With HSE03, we obtain for Hf2IrAl5 (#12) an atomic volume of 17 Å^3/atom.
When KTaO3 (Pm-3m) is measured, the volume is 12.69 Å³/atom (298 K, diffraction). With SevenNet-0+D3(BJ) (machine-learned potential), we obtain for KTaO3 (R-3) an atomic volume of 15 Å^3/atom.
Measurements on C16H4F10N4 (P-1) find a volume of 10.82 Å³/atom (100 K, diffraction). With r2SCAN+D3(BJ), we obtain for C16H4F10N4 (#2) an atomic volume of 11 Å^3/atom.
Experimentally, C10H8Br2Cl2N2Pd (P-1) at ambient pressure has a volume of 14.00 Å³/atom (150 K, diffraction). Calculations on C10H8Br2Cl2N2Pd (#2) (at 0.5 GPa) with r2SCAN+D3(BJ)-ATM yield an atomic volume of 13 Å^3/atom.
Calculations on Sc4SbS3 (#25) with PBEsol yield an atomic volume of 19 Å^3/atom.
With revTPSS, we obtain for RbKCdO2 (#107) ((001) in-plane biaxial strain of -1.5%) an atomic volume of 23 Å^3/atom.
With PBEsol, we obtain for Cu2In2Te3S (#5) (uniaxial [001] strain of +1.6%) an atomic volume of 27 Å^3/atom.
With HSE06, we obtain for Mg2SbAs3 (Cmc21) (at 1 GPa) an atomic volume of 27 Å^3/atom.
With BEEF-vdW, we obtain for TiPtS2Se2 (#164) ((11-20) in-plane biaxial strain of -0.75%) an atomic volume of 23 Å^3/atom.
Calculations on Sr3Bi2S4Te2 (R-3m) with r2SCAN+D3(BJ) yield an atomic volume of 29 Å^3/atom.
Calculations on LiMgSc8Cu2Zn4 (P2/m) with PET-OMat-S (machine-learned potential) yield an atomic volume of 19 Å^3/atom.
With r2SCAN+SOC, we obtain for Sr4Au3Sb (#139) an atomic volume of 29 Å^3/atom.